cubic cobalt aluminide (Pm3̄m), same cell size and shape as IrAl
functional: LAK
density of electronic states g(E) within roughly 0.2 eV on either side of the Fermi level: 0.744 states/eV per atom
avg. Fermi velocity vF: 4.125 10⁵ m/s
DOS spin polarization near EF: -36.68 %
highest spin magnetic moment among all atomic sites: 0.936 μ_B

tetragonal titanium trialuminide (P4/mmm)
functional: DFT-PBEsol
remark: doubtful
avg. Fermi velocity vF: 3.848 10⁵ m/s

wurtzite CdS (P63mc), +1.5% biaxial strain in the (0001) plane
functional: DFT-PBEsol
lowest Γ-point phonon frequency excluding acoustic modes (imaginary reported as negative): 44.54 cm^-1
average lattice thermal conductivity at 300 K: 14.58 W/(m K)
κL (⊥ c, 300 K): 14.70 W/(m K)
c-axis κ_lat at 300 K: 14.32 W/(m K)
direction-averaged lattice contribution to the thermal conductivity at 300 K with every element isotopically pure: 15.30 W/(m K)
experimental value: unstrained CdS (P63mc): thermal conductivity 20 W/(m K) (283 K, handbook value), thermal conductivity 20 W/(m K) (along c, 300 K); unstrained CdS (greenockite, P63mc): thermal conductivity 14 W/(m K) (in the basal plane)

2H-SnS2 (P-3m1)
functional: DFT (LDA)
mean atomic volume: 21.6 Å³ per atom

trigonal magnesium antimonide (P3̄m1), (0001) biaxial strain, ε = +3%
functional: DFT-PBEsol
total energy per atom referenced to zero strain: 13.18 meV/atom
avg. in-plane stress (+ = tension): 2.564 GPa

wurtzite AlN (P63mc), +1% biaxial strain in the (10-10) plane
functional: PBE+D3(BJ)
mean atomic volume: 10.5 Å³ per atom
experimental value: unstrained AlN (P63mc): volume 10.43 Å³/atom (diffraction)

tetragonal cadmium zinc telluride (CdZnTe₂) (P4̄m2)
functional: PET-OMAD-S (machine-learned potential)
remark: without LO-TO splitting
highest-frequency Γ mode without LO–TO splitting: 184 cm^-1

trigonal intermetallic RhCu (P3m1)
functional: DFT-PBEsol
ρ0λ within the basal plane: 6.623 10⁻¹⁶ Ω m²
product of resistivity and electron mean free path along the c direction: 8.542 10⁻¹⁶ Ω m²

ringwoodite (magnesium orthosilicate)
functional: DFT-PBEsol
remark: doubtful
reciprocal of the direction-averaged inverse hole effective mass: 7.484 m0

wurtzite ZnO (P63mc), -2.25% biaxial strain in the (0001) plane, other dimensions held
functional: PET-MAD-S 1.6 (machine-learned potential)
total energy per atom referenced to zero strain: 12.96 meV/atom
avg. in-plane stress (+ = tension): -8.135 GPa

tetragonal strontium molybdenum sulfide (SrMoS₄) (I4₁/a)
functional: DFT-PBEsol
K0: 38 GPa

table salt, external pressure of 8 GPa
functional: DFT-PBE
calculated minimum direct band gap: 5.901 eV
experimental value: NaCl (Fm-3m) at ambient pressure: band gap 8.81 eV

GaAl2N3 (I4/mmm), +3% uniaxial strain along [100]
functional: revTPSS
total energy per atom referenced to zero strain: 10.69 meV/atom
σ_uniaxial (tensile > 0): 12.86 GPa

tetragonal scandium aluminum nitride (ScAlN₂) (P4/nmm)
functional: DFT (r2SCAN)
mean atomic volume: 10.0 Å³ per atom

zinc-blende beryllium telluride, (110) biaxial strain, ε = +3.6%
functional: PBE+D4
mean atomic volume: 23.2 Å³ per atom

trigonal cadmium silicide (CdSi₂) (P3̄m1)
functional: DFT-PBEsol
formation energy from the elements: 0.24 eV per atom

monoclinic copper indium gallium oxide (Cu₃In₂GaO₆) (C2/m)
functional: B3LYP
remark: doubtful: it includes the strain energy of another functional's geometry
mixing enthalpy with respect to R3̄m CuGaO₂ and R3̄m CuInO₂: 16.18 meV/atom

tetragonal intermetallic Mg₂RhAu (P4/mmm)
functional: PET-OMAD-S (machine-learned potential)
remark: doubtful: the cell and its end members may not have kept one structure
mixing enthalpy with respect to Pm3̄m MgRh and Pm3̄m MgAu: -36.55 meV/atom

wurtzite BP (P63mc)
functional: PBE0@PBE
calculated bandgap: 2.29 eV
experimental value: BP (F-43m): band gap 2.1 eV

rhombohedral Zn₂STe (R3m), (0001) biaxial strain, ε = +1.5%
functional: HSE06@PBE
calculated bandgap: 1.14 eV
experimental value: unstrained ZnS0.5Te0.5 (alloy): band gap 2.36 eV

tetragonal intermetallic NiAgCu₂ (I4/mmm)
functional: MACE-MPA-0 (machine-learned potential)
K0: 130 GPa

cubic intermetallic TiAg₂In (Fm3̄m)
functional: PET-OMAD-S (machine-learned potential)
remark: without LO-TO splitting
highest-frequency Γ mode without LO–TO splitting: 180 cm^-1

monoclinic barium magnesium bismuth arsenide (BaMg₂BiAs) (C2/m)
functional: PET-OMAD-S (machine-learned potential)
isotropic shear modulus μ (Hill approximation): 26.59 GPa
aggregate Young's modulus Y (VRH): 64.89 GPa
frequency of the highest optical mode at Γ in the computed cell: 270.1 cm^-1
mixing enthalpy with respect to P3̄m1 BaMg₂Bi₂ and P3̄m1 BaMg₂As₂: 20.96 meV/atom
Poisson's ratio νH in the Hill approximation: 0.220
longitudinal wave velocity of the polycrystalline aggregate: 3.762 km s⁻¹

rhombohedral AlBP₂ (R3m), -1.5% biaxial strain parallel to (112̄0), zero out-of-plane strain
functional: DFT-PBEsol
mean nearest-neighbor separation: 2.052 Å
d_min(B–first shell): 1.945 Å
longest center-to-vertex distance in the B coordination polyhedron: 2.097 Å